First-principles data

MnCl2·2H2O (space group C2/m, No. 12); r2SCAN+U+rVV10; formation energy per atom -1.3 eV atom⁻¹; vs lab value: formation enthalpy = -1.258 eV/atom (298 K)
Ga3Te4I2Br9 (space group P1, No. 1); r2SCAN+rVV10; density 4.16 g/cm³; crystal binding energy relative to isolated atoms 2.56 eV atom⁻¹
SrFe2O4 (space group Cmmm); r2SCAN+U; volume 13 Å³ per atom; vs lab value: SrFe2O4 (P21/c): volume = 14.32 Å³/atom (diffraction)
CsInBr3 (space group P-3m1); r2SCAN+rVV10; theoretical band gap Eg 2.6 eV
Fe2IBr3 (space group Pm, No. 6); r2SCAN+rVV10; density 4.94 g/cm³; decomposition energy (negative if stable) 29 meV atom⁻¹; crystal binding energy relative to isolated atoms 3.21 eV atom⁻¹
MnRhTe (space group P4/nmm, No. 129); the learned potential PET-OMATPES, at its own relaxed structure and not DFT's; equilibrium volume predicted by a machine-learned interatomic potential 19.03 Å³ per atom; formation energy ΔEf with structures relaxed and evaluated by a machine-learned interatomic potential -0.368 eV atom⁻¹; ΔE_MLIP vs. competing phases (all phases MLIP-relaxed) 167 meV atom⁻¹
irarsite (IrAsS) (space group P213, No. 198); r2SCAN+rVV10; magnetic moment 0.0 μB/atom
KNaSn2Bi2 (space group P63mc), no spin; r²SCAN; density 5.52 g/cm³; crystal binding energy relative to isolated atoms 2.46 eV atom⁻¹; DOS(EF) 0.03 per eV per atom
CdGeSeBr2 (space group Cmcm); HSE06; theoretical minimum direct band gap 2.89 eV
rocksaline MgMoN2; r²SCAN; formation energy per atom -1.1 eV atom⁻¹
rhombohedral indium(II) selenide; r2SCAN+rVV10; density 5.47 g/cm³; decomposition energy (negative if stable) -42 meV atom⁻¹; crystal binding energy relative to isolated atoms 3.33 eV atom⁻¹; vs lab value: density = 5.53 g/cm³ (rhombohedral)
Na6MnCl8 (space group Fm-3m); PBE; magnetic moment 0.0 μB/atom
AuMo3S6 (space group P-6m2); r2SCAN+rVV10; density 6.34 g/cm³; decomposition energy (negative if stable) 80 meV atom⁻¹; crystal binding energy relative to isolated atoms 4.84 eV atom⁻¹; DOS(EF) 0.11 per eV per atom
Mg2TeS (space group Pna21, No. 33); PBE; magnetic moment 0.0 μB/atom
Na3AlZrBr10 (space group R3m, No. 160); HSE06; theoretical band gap Eg 4.0 eV
CsLi2I3 (space group P-4m2, No. 115); HSE06; theoretical band gap Eg 5.0 eV